formula  symmetry  case  measured  theory  remark  result
SrTaZn4Sb4  P2/m  -  -  DFT-PBEsol  -  calculated energy gap 0.00 eV
Ba2PbP2  Cmc21  -  -  PET-OMat-S (machine-learned potential)  -  enthalpy of formation -0.76 eV per atom
Pd  Fm-3m  -  volume = 14.71 Å³/atom (diffraction)  PET-OMAD-S (machine-learned potential)  -  average volume per atom 14.5 Å³/atom
PbHgI4  P3m1  -  -  SCAN  -  calculated energy gap 1.29 eV
rock-salt ZnTe  Fm-3m  -  ZnTe (F-43m): shear modulus = 23 GPa (polycrystal, 298 K), Young's modulus = 61.1 GPa  DFT (r2SCAN)  -  D(EF) 0.472 states/eV per atom; ⟨vF⟩ 5.876 10⁵ m/s; G_VRH 25.77 GPa; Young's modulus (Voigt–Reuss–Hill average) 67.80 GPa; elastic modulus C11 100.4 GPa; elastic modulus C12 41.73 GPa
MoRhNi2  P3m1  -  -  DFT-PBEsol  -  average volume per atom 12.6 Å³/atom
YLuCl6  C2  -0.5% uniaxial strain along [100]  -  PBE+D3(BJ)  -  longest Cl–neighbour distance in the first coordination sphere 2.643 Å; ⟨ε⊥⟩ 0.160 %
Ba2GaTaO6  P4/mmm  +2.4% (100) biaxial strain, out-of-plane dimension fixed  -  DFT (r2SCAN)  -  calculated energy gap 1.72 eV
WS2  -  2D sheet, +1% uniaxial strain along the shortest lattice vector  -  optB88-vdW  -  calculated energy gap 1.76 eV
hexagonal Li3Sb  -  -  -  DFT-PBEsol  -  lowest zone-centre optic mode frequency (negative when imaginary) 54.01 1/cm
Hf2ZrNb2N5  R-3m  biaxial ε∥ = -1%, (0001) plane  -  DFT-PBE  doubtful  strain energy 3.339 meV/atom
WSnS3Se  P3m1  +2% (0001) biaxial strain, out-of-plane dimension fixed  -  vdW-DF-C09  -  DOS within ~0.2 eV of EF 0.264 states/eV per atom
GaBNP  P-6m2  at 1 GPa  -  LDA (VWN)  -  calculated energy gap 0.73 eV
ThTc2Si2  I4/mmm  -  -  optB86b-vdW  -  DOS within ~0.2 eV of EF 0.990 states/eV per atom
In2GaAl3N6  P31m  -  -  MACE-MPA-0+D3(BJ) (machine-learned potential)  -  enthalpy of formation -0.83 eV per atom
CsKPdBr4  Pmmm  -  -  r2SCAN+SOC  -  average volume per atom 38.5 Å³/atom